| Formula | Space group | System | measured | Method | Result |
|---|---|---|---|---|---|
| L12 Rh₃V | - | uniaxial strain ∥ [111]: +1.5%, transverse dimensions constant | - | HSE12 | minimum optical phonon frequency ω_min at the Γ point (imaginary modes negative) 92.37 cm^-1 |
| Ti3Cu | Fm-3m | on the lattice of Ti3Ir | - | LAK | calculated band gap Eg 0.00 eV |
| scandium oxysulfide (Sc₂O₂S) | P3̄m1, No. 164 | - | - | PBEsol on HSE06 bands with spin–orbit coupling | μh (⊥ c, 300 K) 37.82 cm²/Vs; μh (∥ c, 300 K) 2.376 cm²/Vs; average hole mobility in the strained plane at room temperature 37.82 cm²/Vs; hole mobility μh normal to the plane of strain at room temperature 2.376 cm²/Vs |
| Cd₂PbRb₂Se₄ | C2/m, No. 12 | +1% uniaxial deformation along [010] | - | r²SCAN | longest Cd bond length in the first coordination shell 2.794 angstrom; mean transverse strain ε_trans -0.287 % |
| Au₂GaTi₃ | P4/mmm, No. 123 | - | - | HSE | calculated band gap Eg 0.00 eV |
| α-nickel(II) sulfide | P6₃/mmc, No. 194 | - | volume 13.71 Å³/atom (300 K, diffraction) | GGA-PBEsol | cell volume per atom 12.7 A^3/atom |
| Ga₂Mg₂O₅ | R3m, No. 160 | - | - | MACE-MPA-0+D3(BJ) (machine-learned potential) | C44 52.34 GPa; Poisson's ratio from the Hill-averaged bulk and shear moduli 0.368; isotropic aggregate VP 6.986 km/s; transverse acoustic velocity vT in polycrystalline form 3.196 km/s; elastic Debye temperature θD 481.0 K |
| Ba2Ca8ZnCd | I4/mmm | - | - | r²SCAN+SOC | N(E) within ~0.4 eV of EF 1.071 states/eV per atom |